First-principles data

compound	symmetry	system	functional	remark	result	lab value
Re2Mo2S5Se3	Pm	-	PET-OMat-S (machine-learned potential)	doubtful: it includes the strain energy of another functional's geometry	energy of mixing from Mo4S5Se3 and Re4S5Se3 in the Pm structure 5.279 meV/atom	-
CdSnTe3	R3m	(11-20) surface, 8.8 Å film	PBEsol	-	electron affinity 4.03 eV	-
Co₂Li	P6₃/mmc	substitutional Fe on the Co site (site 1 of 2), 1 in every 24 substituted	PBEsol	-	lattice constant a 4.672 Å; lattice constant c 7.555 Å; mean distance from the doped site to its 6 nearest neighbours 2.351 Å; change in volume per atom 0.185 %	-
GeHf₂ (101) surface	I4/mcm	thickness t = 8.2 Å	MACE-MPA-0 (machine-learned potential)	-	surface energy 1.83 J/m2	-
filled skutterudite As₁₂LaOs₄	-	neutral Os vacancy defect, 34-atom simulation cell, with respect to the elemental phases	r²SCAN	-	defect formation energy 2.90 eV	-
ordered Ga₀.₇₅Al₀.₂₅As	P-4m2	substitutional Si on the Ga site (site 1 of 2), biaxial ε∥ = +1% on (001), doping level 1/12	PBEsol	doubtful	lattice constant c 11.11 Å	-
BaTiSi3O9	P-6c2	-	r²SCAN	-	lattice constant a 6.654 Å; lattice constant c 9.808 Å	a = 6.6, c = 9.71 Å (benitoite)
gamma-trigermanium tetranitride	Fd-3m	-	PBE+D2	doubtful: it includes the strain energy of another functional's geometry	energy of formation -0.12 eV/atom	Ge3N4 (phase not stated): formation enthalpy -15.1 kcal/mol (298 K)
NiBr2	-	Te substituting for Br in a sheet, 1 in 24	r²SCAN+rVV10	-	net spin moment of the cell 23 μB; largest spin moment on one atom 1.535 μB	-
ordered InP₀.₅As₀.₅	P1	substitutional S on the P site (site 3 of 3), 1 in every 6 substituted	PET-MAD-S 1.6 (machine-learned potential)	-	substitution energy -0.49 eV	-
B20 cobalt monosilicide	P2₁3	neutral interstitial O atom, supercell of 32 atoms	PBEsol	-	theoretical gap between filled and empty levels 0.000 eV	-
A15 SnV₃	-	substitutional Pb on the Sn site, 25% Pb doping	MS2	doubtful	density of states within about 0.4 eV of the Fermi level 1.073 states/eV per atom	-
CrTe	-	(10-10) film, about 10 Å thick, with S for the outermost Te	LDA (VWN)	-	theoretical band gap 0.00 eV	-
wurtzite zinc monoxide (10-10) surface	P6₃mc	thickness t = 8.4 Å	PBE+D3(BJ)	-	ionization energy 5.78 eV	ionisation energy 7.82 eV ((10-10) face)
ordered Ba₀.₂₅Sr₀.₇₅SnO₃	Im-3m	-	PBEsol	doubtful	hole mass (harmonic mean over directions) 0.990 m_e	-
GaInO₃ (0001) surface	R-3	thickness t = 9.3 Å	LDA	-	surface energy 1.38 J/m2	-
beta-GaS	P63/mmc	sheet, 1 layer	PBE+D3(BJ)	-	cleavage energy 0.29 J/m2	-
BaCa2F6	P-3m1	(10-10) surface, 3.5 Å film	PBEsol	-	surface energy 0.42 J/m2	-
ordered In₀.₅Al₀.₅N	-	thin film exposing the (11-20) face, slab thickness of about 8 Å, indexed in the ordered cell, In atoms nearest the surface replaced with Y	HSE06	-	ionization energy 4.25 eV	-
sinoite (disilicon dinitride oxide)	-	-	PBE+D3(BJ)	doubtful: it includes the strain energy of another functional's geometry	energy of formation -1.71 eV/atom	formation enthalpy -888 kJ/mol (powder, 298.15 K, Knudsen-cell mass spectrometry)
BaS₂Sn	-	thin film exposing the (010) face, thickness ≈ 12 Å	PBEsol	-	theoretical band gap 1.72 eV	-
ordered Sn₀.₅Ge₀.₂₅Si₀.₂₅	P3m1	neutral Ge self-interstitial, 32-atom simulation cell, with respect to the elemental phases	RPBE	doubtful: it includes the strain energy of another functional's geometry	defect formation energy 2.31 eV	-
In2GaN3	P63mc	O substituting for N (next to 1 Ga and 3 In), 1 in 18	PBEsol	-	substitution energy -2.22 eV	-
InO₃Sc (11-20) surface	R3c	thickness t = 10.8 Å	HSEsol	-	ionization energy 7.60 eV	-
zinc-blende gallium monophosphide (110) surface	F-43m	thickness t = 5.8 Å	MS2	doubtful: it includes the strain energy of another functional's geometry	surface energy 0.93 J/m2	surface energy 1.9 J/m² (zinc-blende, (110) face)
Hf₅N₅S₂	C2/m	-	SevenNet-l3i5 (machine-learned potential)	-	elastic Debye temperature 365.5 K	-
AgAl₃Cu₄Pt₂ (010) surface	Cm	thickness t = 4.2 Å	r²SCAN	doubtful: it includes the strain energy of another functional's geometry	surface energy 1.36 J/m2	-
ordered Sn₀.₁₂₅Si₀.₃₇₅Ge₀.₅	Amm2	-	PBE	-	lattice constant a 4.059 Å; lattice constant b 8.140 Å; lattice constant c 11.53 Å; density 4.303 g/cm³; mean distance to the nearest neighbour 2.453 Å; mean distance from Si to its 4 nearest neighbours 2.458 Å	-
face-centered cubic gold	-	neutral interstitial H atom, supercell of 27 atoms	PW91	doubtful	density of states within about 0.4 eV of the Fermi level 0.279 states/eV per atom	-
L21-AlNi₂Ti (110) surface	-	thickness t = 6.3 Å	PBE	-	surface energy 1.80 J/m2	-
Mg₆S₃SeTe₂	Pmm2	neutral Mg vacancy defect (site 2 of 6), 24-atom simulation cell, with respect to the elemental phases	PBEsol	-	defect formation energy 5.16 eV	-
ordered TiS₀.₅Se₀.₇₅Te₀.₇₅	P3m1	substitutional Sb on the Ti site (next to 3 S and 3 Se), 6.25% Sb doping	r²SCAN+rVV10	-	density of states within about 0.4 eV of the Fermi level 0.477 states/eV per atom	-